| Crystal | Symmetry | System | Functional | Remark | Result | observed |
|---|---|---|---|---|---|---|
| NaCaVF5 | No. 9 | - | r2SCAN+U | - | ρ_calc 3.21 g cm⁻³; decomposition energy (negative if stable) 61 meV/atom | - |
| TlRhSnBr6 | No. 1 | - | vdW-DF-cx | - | net magnetization 0.00 μB/atom | - |
| PN2 | No. 205 | - | r2SCAN meta-GGA | - | E_form 0.81 eV/atom | - |
| PbHgF8 | No. 12 | - | HSE06 hybrid DFT | - | computed direct band gap 3.95 eV | - |
| KMgP | P4/nmm | start: HSE06 | derived from G0W0@HSE06 | - | one-shot GW bandgap correction ΔEg on top of HSE06 0.54 eV | - |
| VPd3 | Pm-3m | - | DFT (PBE) | - | E_form -0.24 eV/atom | - |
| alpha-MnS | Fm-3m | - | DFT (PBE) | - | bulk elastic modulus 77 GPa | bulk modulus 72 GPa |
| Pt2SeBr2 | Immm | - | r2SCAN+rVV10 | - | E_form -0.31 eV/atom | - |
| LaBe2H7 | No. 7 | - | HSE06 hybrid DFT | - | computed direct band gap 4.06 eV | - |
| CoVO4 | No. 129 | - | r2SCAN meta-GGA | - | net magnetization 0.00 μB/atom | - |
| FeF4 | No. 136 | - | r2SCAN+U | - | volume 12.8 A^3/atom | - |
| BaZr(BO3)2 | No. 167 | - | HSE06 hybrid DFT | - | computed direct band gap 6.04 eV | - |
| YAgPb | No. 189 | - | r2SCAN meta-GGA | - | net magnetization 0.00 μB/atom | - |
| NiTh2N3 | No. 71 | - | r2SCAN meta-GGA | - | E_form -1.44 eV/atom | - |
| RbAg2SbTe3 | No. 8 | - | r2SCAN+rVV10 | - | net magnetization 0.00 μB/atom | - |
| CsBa2Br5 | I4/mcm | - | r2SCAN meta-GGA | - | clamped-ion permittivity ε∞ computed with the r2SCAN functional 3.17 | - |
| ThNi5Be4Si4 | No. 140 | - | r2SCAN meta-GGA | - | volume 11.8 A^3/atom | - |
| Mn2OF2 | No. 122 | - | r2SCAN+U | - | E_form -2.53 eV/atom | - |
| Sc6BeP | No. 11 | - | r2SCAN meta-GGA | - | E_form -0.42 eV/atom | - |
| Nb2Fe2SnTe | No. 122 | - | r2SCAN+rVV10 | - | E_form -0.17 eV/atom | - |
| RhPS | No. 29 | - | DFT (PBE) | - | volume 15.3 A^3/atom | - |
| elpasolite Rb2KLuF6 | No. 225 | - | r2SCAN meta-GGA | - | ρ_calc 4.20 g cm⁻³; decomposition energy (negative if stable) 25 meV/atom; cohesive energy per atom 4.73 eV/atom | - |
| CaO2H2 | P63mc | - | DFT (PBE) | - | E_form -1.70 eV/atom | CaO2H2 (P-3m1): formation enthalpy -987 kJ/mol (298 K) |
| BaCd(SO4)2 | No. 150 | - | HSE06 hybrid DFT | - | computed energy gap 6.25 eV | - |
| FeMoCl6 | No. 9 | - | r2SCAN+rVV10 | - | net magnetization 0.25 μB/atom | - |
| CsLuCl4 | No. 88 | - | DFT (PBE) | - | net magnetization 0.00 μB/atom | - |
| LuTiGe | No. 129 | - | r2SCAN meta-GGA | - | E_form -0.78 eV/atom | - |
| Li6NCl3 | No. 160 | - | r2SCANh | - | E_form -1.41 eV/atom | - |
| LiMnF4 | No. 14 | - | r2SCAN+U+rVV10 | the magnetic order is undecided | net magnetization 0.67 μB/atom | - |
| Zr2TcH6 | No. 139 | - | r2SCAN, from the Fermi surface | - | average plasma frequency 3.48 eV | - |
| Li3TaO4 | No. 13 | nonmagnetic calculation | r2SCAN meta-GGA | - | volume 9.3 A^3/atom | Li3TaO4 (P2/c): volume 9.40 Å³/atom (diffraction) |
| Ti3B4N | No. 166 | - | DFT (PBE) | - | ρ_calc 4.72 g cm⁻³; decomposition energy (negative if stable) 49 meV/atom; cohesive energy per atom 6.94 eV/atom; electronic DOS g(EF) 0.41 per eV per atom | - |